Calculated properties

orthorhombic GaAlAsI (Cmcm, #63)
functional: r2SCAN+rVV10
E_form: -0.40 eV atom⁻¹

lithium calcium hexafluoroaluminate (LiCAF)
functional: HSE
calculated smallest direct band-gap energy E_g,dir: 10.26 eV
experiment: band gap = 12.65 eV (single crystal, synchrotron VUV reflection and luminescence excitation spectra)

tetragonal Eu₂AsSe (P4/mmm, #123)
functional: r2SCAN+rVV10
atomic volume: 27.5 A^3/atom

4H-SiC with aluminum doping of 10^18.4 cm⁻³ for a growth temperature of 1600 °C and an anion share of 1
functional: VASP (PBEsol)
log10 of the hole concentration in cm⁻³: 17.75
log₁₀ of the charge carried by compensating defects in e per cm³: 12.4
supersaturation of the dopant: -1.06 eV

(001)-oriented tetragonal intermetallic TiPt₂Au surface (P4/nmm, #129)
functional: r²SCAN
work function φ: 4.38 eV

Pt3Pd/Ir(111) at +0.8% strain, 90 °C
functional: RPBE adsorption energies and vibrations in a desorption rate by detailed balance
T_des: 316 K

tetragonal HfVGe (hafnium vanadium germanide) (I4/mmm, #139), (001) slab
functional: r2SCAN+rVV10
work function φ: 3.17 eV

orthorhombic CsVB₂O₆ (Pmn2₁, #31)
functional: HSE
calculated smallest direct band-gap energy E_g,dir: 4.08 eV

orthorhombic caesium nitrite (Imm2, #44)
functional: r2SCAN+rVV10
ρ: 3.03 g/cm³
decomposition energy (negative if stable): 48 meV/atom
cohesive energy per atom: 3.82 eV atom⁻¹
experiment: CsNO2 (cubic, Pm-3m): density = 3.5 g/cm³

orthorhombic intermetallic Pr₂Pt (Pnma, #62), H interstitial
functional: r²SCAN
remark: 4f moments left out
interstitial hydrogen binding energy: 0.57 eV
partial atomic volume of a single added H atom: 6.0 Å³
change in the cell's net magnetic moment due to a single hydrogen interstitial: 0.00 Bohr magnetons

orthorhombic La₃C₄Cl (Immm, #71)
functional: r2SCAN+rVV10
ρ: 5.48 g/cm³
decomposition energy (negative if stable): 19 meV/atom
cohesive energy per atom: 6.45 eV atom⁻¹
Fermi-level density of states: 0.49 per eV per atom

tetragonal intermetallic Tb₂ThAl₆ (I4₁/amd, #141)
functional: r²SCAN
ρ: 6.33 g/cm³
decomposition energy (negative if stable): 17 meV/atom
Fermi-level density of states: 0.37 per eV per atom